## NbW₇ [P-4m2]
DFT (PBEsol) results
average volume per atom: 16 Å³/atom

## Al₂Ga₃In₃N₈ [Cm], +3% biaxial strain in the (100) plane
DFT (PBE) results
maximum first-shell bond length around nitrogen: 2.212 Å
εzz (z normal to the (100) plane): -1.667 %

## Cr₂CdS₄ thiospinel, +1% biaxial strain in the (001) plane, other dimensions held
DFT (PBE) results
magnetization M: 0.9 μ_B/atom
observed: unstrained Cr2CdS4 (spinel, Fd-3m): saturation moment per atom 0.843 μB

## SrIr2 [Fd-3m], +1% biaxial strain in the (001) plane
PW91 results
DOS within ~0.2 eV of EF: 1.115 states/eV per atom
energy difference ΔE with respect to the unstrained lattice: 2.193 meV atom⁻¹
average in-plane stress (σxx + σyy)/2 (tensile > 0): 1.713 GPa

## SiC [P6₃/mmc], -2% uniaxial strain along [11-20]
DFT (PBE) results
remark: without LO-TO splitting
ω_max(Γ): 766 1/cm
observed: unstrained SiC (3-layer polytype, F-43m): highest zone-centre phonon 795 cm⁻¹ (Raman)

## HgNdMgNa [F-43m], +2% uniaxial strain along [001]
DFT (PBE) results
remark: not the ground state
DOS within ~0.2 eV of EF: 4.745 states/eV per atom
average band velocity magnitude at EF: 0.639 10⁵ m/s
spin polarization near EF: 79.37 %
maximum site-projected spin moment: 3.483 μB

## AlSb [Cmcm]
PET-OMAD-S (machine-learned potential) results
energy difference ΔE with respect to the zincblende phase: 160.9 meV atom⁻¹

## TaK₃O₈ [I-42m], +1.5% biaxial strain in the (001) plane, other dimensions held
DFT (PBEsol) results
lowest Γ-point phonon frequency excluding acoustic modes (imaginary reported as negative): 24.30 1/cm
average ε∞: 2.702
isotropically averaged refractive index n(λ → ∞): 1.644
refractive index difference ne − no: 0.007

## TiBaO₃ [C222₁], +1.5% uniaxial strain along [001]
PET-OMat-S (machine-learned potential) results
average volume per atom: 14 Å³/atom
observed: unstrained TiBaO3 (R3m): volume 12.84 Å³/atom (diffraction)

## barium monoferrite (Fe₂BaS₄) [I4/m]
DFT (r2SCAN) results
magnetization M: 0.0 μ_B/atom

## SnZn₄SiO₈ [F-43m], +2.4% shear strain between [110] and [001]
DFT (PBEsol) results
remark: doubtful: the differences between the cells may be largely numerical noise or rounding
average electron effective mass: 0.24 m_0

## CuBa [Pm-3m]
DFT (LDA) results
calculated band gap Eg: 0.0 eV

## Sn₂CuCoZr₂ [P3m1]
DFT (PBEsol) results
average volume per atom: 18 Å³/atom

## NbRb₃Se₄ [I-42m]
PET-OMat-S (machine-learned potential) results
average volume per atom: 47 Å³/atom

## α-cristobalite SiO₂ [P4₃2₁2], +6.75% shear strain between [001] and [100]
DFT (LDA) results
nearest-neighbor distance averaged over all atoms: 1.611 Å
shortest Si–X distance (X in the first shell): 1.605 Å
maximum first-shell bond length around silicon: 1.625 Å

## Nb₂LiKSe₄ [P-3m1]
SevenNet-0 (machine-learned potential) results
lowest Γ-point phonon frequency excluding acoustic modes (imaginary reported as negative): 33.18 1/cm

## matlockite (PbFCl), +1.5% biaxial strain in the (001) plane
DFT (PBE) results
lowest Γ-point phonon frequency excluding acoustic modes (imaginary reported as negative): 33.45 1/cm
average ε∞: 4.514
isotropically averaged refractive index n(λ → ∞): 2.124
refractive index difference ne − no: -0.101
observed: unstrained PbFCl (P4/nmm): refractive index 2.15 (single crystal, at 420 nm)

## WSSe [P-3m1], P-3m1 order with 10% unlike pairs
DFT (LDA) results
remark: doubtful: it includes the strain energy of another functional's geometry
relative energy vs. P3m1 ordering: -0.283 meV atom⁻¹

## InPO4 [Cmmm]
DFT (PBE) results
average volume per atom: 10 Å³/atom
observed: InPO4 (Cmcm): volume 11.75 Å³/atom (diffraction)

## CuPt₃ [P-6m2]
DFT (PBE) results
remark: doubtful: it includes the strain energy of another functional's geometry
heat of formation: 0.0 eV atom⁻¹

## TaMoS2Te2 [P3m1], at 3 GPa
PBE+D3(BJ) results
lattice constant a: 3.350 Å
c: 12.40 Å
D_calc: 8.211 g/cc
nearest-neighbor distance averaged over all atoms: 2.531 Å
shortest Te–X distance (X in the first shell): 2.708 Å
maximum first-shell bond length around tellurium: 2.765 Å

## GeZnO2 [P4mm]
DFT (r2SCAN) results
average electron effective mass: 0.56 m_0

## LiAsF6 [R-3], +1% biaxial strain in the (10-10) plane
HSE06@PBE results
calculated Eg^dir: 7.398 eV

## Sb₇GaP₄As₄ [Pmm2]
PET-OMAD-S (machine-learned potential) results
lowest Γ-point phonon frequency excluding acoustic modes (imaginary reported as negative): 24.14 1/cm

## Zr₂BiNaO₆ [Amm2]
DFT (PBE) results
heat of formation: -2.6 eV atom⁻¹

## Y3TlZnP4 [P-43m], at 1 GPa
DFT (LDA) results
calculated Eg^dir: 1.543 eV

## PtCo₃Fe₄ [Cmmm]
PET-OMat-S (machine-learned potential) results
lowest Γ-point phonon frequency excluding acoustic modes (imaginary reported as negative): 78.14 1/cm

## In₄NPAs₂ [Cm]
PET-OMAD-S (machine-learned potential) results
remark: without LO-TO splitting
ω_max(Γ): 451 1/cm

## Sn₂Mo [P6₂22], -0.8% biaxial strain in the (0001) plane
DFT (PBE) results
average volume per atom: 20 Å³/atom

## SnPd₂Li [Fm-3m]
DFT (PBE) results
DOS within ~0.2 eV of EF: 0.393 states/eV per atom
average band velocity magnitude at EF: 8.792 10⁵ m/s

## Au
DFT (PBE) results
bulk modulus K: 141 GPa
observed: bulk modulus 180 GPa (fcc)

## SnCdO2 [P4mm]
DFT (LDA) results
calculated band gap Eg: 0.5 eV